DFT results

formula & space group & system & theory & calculated E$_g$^dir [eV] & measured \\
\hline
Cd2PbO4 & C2/m & - & WC & 0.458 & - \\
Sc4GaN5 & Immm & - & HSE06 & 1.911 & - \\
Li2TaNb5O16 & P1 & - & AM05 & 3.066 & - \\
trigonal GaInN$_3$Sc & P3m1 & - & GW (G0W0 from HSE06) & 2.981 & - \\
K3Cu3P2 & R-3m & at 2 GPa & HSE06 & 2.088 & - \\
tetragonal Cl$_2$Na$_4$O & I4/mmm & - & r2SCAN & 2.656 & - \\
triclinic Br$_3$Sr & P$\bar{1}$ & - & evGW0@PBEsol & 3.911 & - \\
KCN & Pmmn & +6.75% shear strain between [001] and [100] & HLE17 & 6.561 & - \\
ClKO$_3$ phase I & - & - & PBE0-1/3 & 9.092 & band gap = 8.0 eV (reflection and photoemission yield spectra) \\
rhombohedral Cd$_2$SeTe$_3$Zn$_2$ & R3m & - & GW (G0W0 from r2SCAN) & 1.216 & - \\
InAl2GaBAs5 & Cm & +1% biaxial strain in the (001) plane & WC & 0.646 & - \\
zinc-blende ZnS & - & - & PBE0 & 4.072 & band gap = 3.66 eV (zincblende, 300 K, direct) \\
trigonal MgTe (magnesium telluride) & P3m1 & - & HSE06 & 3.301 & MgTe (F-43m): band gap = 3.6 eV \\
orthorhombic HgMgTe$_2$ & Pmn2$_1$ & - & LDA & 0.301 & - \\
β-beryllia & - & - & PBEsol+D3(BJ) & 7.085 & BeO (P63mc): band gap = 10.59 eV (ground-state structure, not zinc-blende; at Γ) \\
BeZn3Te4 & P-43m & +3% biaxial strain in the (001) plane, other dimensions held & r2SCAN & 1.915 & - \\
orthorhombic B$_2$NP & Pmc2$_1$ & -2.4% biaxial strain in the (100) plane & r2SCAN & 0.948 & - \\
HP3-silicon disulfide & - & - & evGW0@r2SCAN & 4.918 & - \\
trigonal CdHg$_4$Se$_8$Zn$_3$ & P3m1 & on the lattice of CdHg4Zn3S8 & HSE12s & 0.720 & - \\
orthorhombic AlGa$_5$Sb$_6$ & C222 & - & LAK & 0.854 & - \\
anatase titania & - & +1.5% uniaxial strain along [100], other dimensions held & LDA (VWN) & 2.321 & unstrained TiO2 (anatase, I41/amd): smallest direct gap = 3.5 eV \\
rhombohedral Ge$_2$Si$_5$Sn & R3m & - & SCAN+rVV10 & 0.560 & - \\
monoclinic HfPt$_2$S$_6$ & C2/m & - & HSE06+D3(BJ) & 2.035 & - \\
orthorhombic Cd$_2$MgS$_3$ & Immm & - & HSE06 & 1.698 & - \\